Simulation summary

EuSr2WO6 [P21/c, monoclinic]; PBE+U; V/N 15 A^3/atom
Cd4SSeTe2 [Pm, monoclinic], at 2 gigapascals; MACE-MPA-0 (machine-learned potential); V/N 31 A^3/atom
CaPbSe2 [P4/mmm, tetragonal]; DFT-PBE; V/N 28 A^3/atom
K2SeO [P63mc, hexagonal]; DFT (LDA); V/N 23 A^3/atom
AlB2-type tungsten diboride; DFT-PBEsol; V/N 9 A^3/atom; vs experimental value: volume 8.03 Å³/atom (diffraction)
ordered Cd0.5Zn0.5O [P3m1, trigonal]; PET-OMat-S (machine-learned potential); V/N 15 A^3/atom
C15 MgZn2 [Fd-3m, cubic], biaxial ε∥ = -2%, (001) plane; PET-OMAD-S (machine-learned potential); V/N 16 A^3/atom; vs experimental value: unstrained MgZn2 (P63/mmc): volume 16.23 Å³/atom (diffraction)
BiRuO3 [R3c, rhombohedral]; DFT-PBE; V/N 12 A^3/atom
ZnSiO3 [Imm2], started as Imm2; rigid-ion Morse (force field); V/N 9 A^3/atom; vs experimental value: ZnSiO3 (C2/c): volume 11.05 Å³/atom (diffraction)
CoPd [P3m1, trigonal]; EAM (force field); V/N 13 A^3/atom
γ-TiCu, at 3 gigapascals; EAM (force field); V/N 14 A^3/atom; vs experimental value: TiCu (P4/nmm) at ambient pressure: volume 14.22 Å³/atom (diffraction)
TiV2NbO8 [Cmmm], -0.5% uniaxial strain along [100]; DFT-PBE; V/N 11 A^3/atom
Hf4WC5 [R-3m, rhombohedral], under uniaxial strain of +1.6% in the [0001] direction; DFT-PBEsol; V/N 12 A^3/atom
galena (PbS) [Fm-3m], at 4 GPa; DFT-PBEsol; V/N 24 A^3/atom; vs experimental value: PbS (Fm-3m) at ambient pressure: volume 25.86 Å³/atom (120 K, diffraction)
PtSTe [F-43m, cubic]; DFT (r2SCAN); V/N 25 A^3/atom
FeCoPd [Imm2, orthorhombic]; EAM (force field); V/N 13 A^3/atom
La2AlRuS6 [P4/mmm, tetragonal]; DFT (LDA); V/N 19 A^3/atom
CaF2-type platinum dialuminide; PET-OMat-S (machine-learned potential); V/N 18 A^3/atom; vs experimental value: volume 17.20 Å³/atom (diffraction)
ordered Sn0.5Ge0.5Se [R-3m, rhombohedral], biaxial ε∥ = -2.4%, (0001) plane; DFT (LDA); V/N 23 A^3/atom
Ru2CoNiSi8 [C2/m, monoclinic], biaxial ε∥ = -1%, (001) plane; DFT-PBE; V/N 14 A^3/atom
SrCaNi5Zn5 [Cmm2, orthorhombic], under uniaxial strain of +3% in the [100] direction; TPSS; V/N 15 A^3/atom
wurtzite tin monocarbide [P63mc, hexagonal]; DFT-PBEsol; V/N 16 A^3/atom
Rb2Ni3S4 [Fmmm, orthorhombic], under uniaxial strain of -2.25% in the [010] direction; vdW-DF-cx; V/N 21 A^3/atom
GeSi3O8 [C2/m]; PET-OMat-S (machine-learned potential); V/N 8 A^3/atom
MnGa4 [Im-3m]; DFT (r2SCAN); V/N 17 A^3/atom
Pd4GeSi [Pmmn], at 2 GPa; DFT (r2SCAN); V/N 14 A^3/atom
YCd4SbO4 [P4/mmm, tetragonal], at 5 gigapascals; DFT-PBEsol; V/N 17 A^3/atom
PtPdSi2 [Pmc21]; DFT (LDA); V/N 15 A^3/atom
aluminum orthotantalate [Cmc21, orthorhombic]; SevenNet-0 (machine-learned potential); V/N 12 A^3/atom; vs experimental value: AlTaO4 (C2/m): volume 11.73 Å³/atom (diffraction)
zirconium orthogermanate [I-4m2, tetragonal], biaxial ε∥ = +1.5%, (110) plane; rigid-ion Morse (force field) (remark: doubtful: it relaxed to a cell whose proportions differ from the given one's by over 8%); V/N 13 A^3/atom; vs experimental value: unstrained ZrGeO4 (I41/a): volume 10.41 Å³/atom (diffraction)
TlGaPAs [R3m]; DFT-PBEsol; V/N 25 A^3/atom
Cu3IBr2 [P-3m1]; DFT (LDA); V/N 19 A^3/atom